Heusler TiCo2Al (No. 225) / MS-PBEl / D(E) averaged from about 0.4 eV below to about 0.4 eV above EF 0.342 states/eV per atom / electron spin polarization in an energy window around EF 93.75 % / largest local spin magnetic moment μ_spin 0.774 μB; vs measured: ordered moment 0.35 μB (for Co)
GaS (No. 58), (100) surface plane, d_slab = 10.4 Å / LDA (remark: doubtful: it includes the strain energy of another functional's geometry) / surface energy γ 0.20 J/m^2
NiCo2O4 (No. 141), Au on the Ni site (Au_Ni), on 1 of 4 sublattice sites / GGA-PBEsol / D(E) averaged from about 0.4 eV below to about 0.4 eV above EF 0.634 states/eV per atom / electron spin polarization in an energy window around EF -46.79 % / total spin moment ms of the cell 6.995 μB / largest local spin magnetic moment μ_spin 1.261 μB
Sc2CrC2 (No. 12) / HSE06 / computed band-gap energy 0.00 eV